{"compound": "Bi2GeO5", "space_group": "Cmc21", "experiment": "volume = 14.46 Å³/atom (diffraction)", "method": "MACE-MPA-0 (machine-learned potential)", "V/N [Å3/atom]": 15}
{"compound": "BiInPd3Sn", "space_group": "R3", "method": "HSE06", "V/N [Å3/atom]": 21}
{"compound": "Al3P2As", "space_group": "I-4m2", "method": "PET-MAD-S 1.6 (machine-learned potential)", "V/N [Å3/atom]": 21}
{"compound": "antimony sulfide", "space_group": "Pmn21", "experiment": "Sb2S3 (Pnma): volume = 24.25 Å³/atom (173 K, diffraction)", "method": "HSE06+D3(BJ)", "V/N [Å3/atom]": 27}
{"compound": "CdHgS7Zn5", "space_group": "R3m", "method": "r2SCAN", "V/N [Å3/atom]": 21}
{"compound": "Cd3SeTe2", "space_group": "P63mc", "method": "WC", "V/N [Å3/atom]": 32}
{"compound": "Br2Cl4PdSe2", "space_group": "P-1", "method": "rVV10", "V/N [Å3/atom]": 28}
{"compound": "Ag3Pt", "space_group": "Pm-3m", "system": "ε_[111] = +1%, uniaxial", "method": "PBEsol", "V/N [Å3/atom]": 16}
{"compound": "Co2Ir3Ti3", "space_group": "P-62m", "method": "HSE06", "V/N [Å3/atom]": 14}
{"compound": "AlAs3GaIn", "space_group": "P3m1", "system": "ε_[0001] = -1.5%, uniaxial", "method": "GFN1-xTB (tight binding)", "V/N [Å3/atom]": 24}
{"compound": "NaLiTiF6", "space_group": "P312", "method": "PET-MAD-S 1.6 (machine-learned potential)", "V/N [Å3/atom]": 11}
{"compound": "FeLa2O6Zn", "space_group": "R-3", "system": "20 GPa", "method": "HSE06", "V/N [Å3/atom]": 11}